Computed values

Compound; Space group; Theory; Mean atomic volume [A^3/atom]; experimental value
β-HgS; -; DFT (LDA); 24.8; volume 25.05 Å³/atom (diffraction)
α-quartz SiO2; P3221; BKS (force field); 12.7; volume 12.54 Å³/atom (diffraction)
AgCl; P6_3mc, No. 186; DFT-PBEsol; 25.4; AgCl (Fm-3m): volume 21.33 Å³/atom (diffraction)
Zr5GaSn3; P63/mcm; DFT-r2SCAN; 21.4; volume 21.21 Å³/atom (diffraction)